crystal  space group  case  functional  result  experimental value
β-In2Se3  R-3m  -1.5% biaxial strain in the (0001) plane  PBE+D3(BJ)  a 3.911 Å; cell parameter along the c axis 27.63 Å; theoretical density 6.350 g cm⁻³; mean nearest-neighbour distance 2.701 Å; minimum distance from Se to its nearest neighbors 2.645 Å; d_max from Se to its first coordination shell 2.924 Å  unstrained In2Se3 (P63/mmc): density 5.67 g/cm³; unstrained In2Se3 (α (rhombohedral, R), R-3m): a = 4.025, c = 28.762 Å
Ga2InP2As  P3m1, trigonal  -  GGA-PBEsol  a 4.000 Å; cell parameter along the c axis 9.825 Å; theoretical density 4.771 g cm⁻³; mean nearest-neighbour distance 2.393 Å  -
HfSrSb2Te2  P4mm, tetragonal  -  GGA-PBE  a 4.266 Å; cell parameter along the c axis 9.527 Å; theoretical density 7.325 g cm⁻³; mean nearest-neighbour distance 3.081 Å  -
cobalt palladium nickel germanide (CoPd2NiGe4)  Pm, monoclinic  -1% biaxial strain parallel to (001)  GGA-PBE  a 5.557 Å; lattice parameter b 3.413 Å; cell parameter along the c axis 6.249 Å; theoretical density 8.702 g cm⁻³; mean nearest-neighbour distance 2.403 Å; minimum distance from Pd to its nearest neighbors 2.464 Å  -
Y3Al2  P42/mnm  +2.4% uniaxial strain along [001]  GGA-PBE  a 8.190 Å; cell parameter along the c axis 7.814 Å; theoretical density 4.064 g cm⁻³; mean nearest-neighbour distance 2.997 Å; minimum distance from Y to its nearest neighbors 3.075 Å; d_max from Y to its first coordination shell 3.945 Å  unstrained Y3Al2 (P42/mnm): a = 8.239, c = 7.648 Å; unstrained Y3Al2 (phase not stated): density 4.101 g/cm³ (X-ray density)
potassium iron chromium oxide (KFeCr2O8)  C2/m, monoclinic  -2% biaxial strain parallel to (001)  GGA-PBE  a 8.766 Å; lattice parameter b 5.418 Å; cell parameter along the c axis 7.978 Å; theoretical density 2.873 g cm⁻³; mean nearest-neighbour distance 1.779 Å; minimum distance from Cr to its nearest neighbors 1.620 Å  -
SnGeO2  P4/nmm, tetragonal  +3% biaxial strain parallel to (001)  rev-vdW-DF2  a 3.840 Å; cell parameter along the c axis 9.060 Å; theoretical density 5.551 g cm⁻³; mean nearest-neighbour distance 2.194 Å; minimum distance from O to its nearest neighbors 2.141 Å; d_max from O to its first coordination shell 2.247 Å  -
Zn3S2Se  Cc, monoclinic  uniaxial [100] strain of -1.6%  DFT-LDA  a 6.475 Å; lattice parameter b 11.48 Å; cell parameter along the c axis 6.563 Å; theoretical density 4.872 g cm⁻³; mean nearest-neighbour distance 2.300 Å; minimum distance from Zn to its nearest neighbors 2.276 Å  -
AuCu2Sn3  Cm  -1.5% biaxial strain in the (001) plane  r2SCAN meta-GGA  a 12.50 Å; lattice parameter b 4.171 Å; cell parameter along the c axis 9.123 Å; theoretical density 9.496 g cm⁻³; mean nearest-neighbour distance 2.600 Å; minimum distance from Cu to its nearest neighbors 2.484 Å  -
rutile titanium(IV) oxide  P4_2/mnm, tetragonal  -  DFT-LDA  a 4.555 Å; cell parameter along the c axis 2.923 Å; theoretical density 4.374 g cm⁻³; mean nearest-neighbour distance 1.932 Å  a = 4.593, c = 2.961 Å (rutile), density 4.2 g/cm³ (rutile, specific gravity)
ZrHfGe2O8  I-4m2, tetragonal  -  GGA-PBE  a 6.764 Å; cell parameter along the c axis 6.331 Å; theoretical density 6.225 g cm⁻³; mean nearest-neighbour distance 1.837 Å  -
monoclinic MoMnSr2O6  -  -  PBE+U  a 5.715 Å; lattice parameter b 5.749 Å; cell parameter along the c axis 9.884 Å; lattice parameter β (conventional cell) 125.2 deg  a = 5.667, b = 5.654 Å (295 K, neutron powder diffraction, on the paper's own axes)